Simulation summary

Ni4Sc3Si4(015) surface (#71), ISPIN = 1 by r2SCAN+rVV10 -> surface energy σ 2.08 J/m2
BaO9Sn3Sr2 (#5) by HSE -> computed minimum direct band gap 3.33 eV
mercury telluride (#216), temperature: 300 by Boltzmann equation in PET-MAD, on a structure that the potential relaxed and DFT didn't -> average lattice thermal conductivity at 300 K from the Boltzmann transport equation with a machine-learned potential 1.35 W m⁻¹ K⁻¹, MLIP-BTE lattice thermal conductivity κ_L in the best-conducting direction at 300 K 1.35 W m⁻¹ K⁻¹, phonon thermal conductivity κ_ph in the direction where it is lowest, from the Boltzmann equation with an ML potential at 300 K 1.35 W m⁻¹ K⁻¹, highest-to-lowest directional ratio of lattice thermal conductivity κ_l at 300 K obtained by solving the BTE with a machine learning potential (MLP) 1.00, isotropic average of κ_l at 300 K in the absence of isotopic disorder (MLFF-based Boltzmann transport calculation) 1.36 W m⁻¹ K⁻¹, MLIP-BTE average phonon linewidth normalized by frequency at 300 K 6.92 %; vs expt.: thermal conductivity = 2 W/(m K) (sphalerite, 300 K)
GaGeO3 (#162) by r²SCAN -> lattice contribution to the thermal conductivity at 300 K, maximized over direction (Boltzmann equation, r2SCAN functional) 30.06 W m⁻¹ K⁻¹
CeTi2O6 (C2/c) by HSE -> computed band gap 3.24 eV; vs expt.: CeTi2O6 (C2/m): band gap = 2.7 eV
Co3FeNb2 (#194) by r²SCAN -> mean absorption cross section per unit volume of a small sphere in water at wavelengths from 400 to 700 nm 10.5 μm² per μm³
defect chalcopyrite zinc aluminum selenide by r2SCAN+rVV10 -> computed minimum direct band gap 2.89 eV; vs expt.: band gap = 3.52 eV (13 K, optical energy gap)
Na2PtS2 (Cmc21) by r2SCAN+rVV10 -> κ_L along a at 300 K (BTE, r2SCAN) 7.16 W m⁻¹ K⁻¹, lattice thermal conductivity along the b axis at 300 K (BTE, r2SCAN) 1.34 W m⁻¹ K⁻¹, lattice thermal conductivity along the c axis at 300 K (BTE, r2SCAN) 1.21 W m⁻¹ K⁻¹, Λ_50 at 300 K (phonon BTE, r2SCAN) 14.3 nm, mean κ_lat at 300 K with no phonon–isotope scattering (r2SCAN phonon BTE) 3.24 W m⁻¹ K⁻¹, 4ph scattering rate Γ_4ph normalised by the total rate for heat-carrying modes at 300 K (BTE with r2SCAN force constants) 13.0 %
Ge4W3(114) surface (#139) by r²SCAN -> surface energy σ 1.75 J/m2
Cu3Pt2 (#166) by r²SCAN -> CIELAB a* − b* -6.6
O6Rh2U (#136) by Boltzmann equation in r2SCAN -> lattice thermal conductivity anisotropy ratio κ_max/κ_min at 300 K (BTE, r2SCAN) 1.12, r2SCAN BTE phonon thermal conductivity κ_ph in the direction of poorest heat conduction at 300 K 21.03 W m⁻¹ K⁻¹, mean relative phonon linewidth at 300 K (r2SCAN) 0.7 %, average lattice thermal conductivity at 300 K from the Boltzmann transport equation with r2SCAN 21.86 W m⁻¹ K⁻¹
LiLaTe2 (R-3m), (0001) surface by r²SCAN -> surface energy σ 0.19 J/m2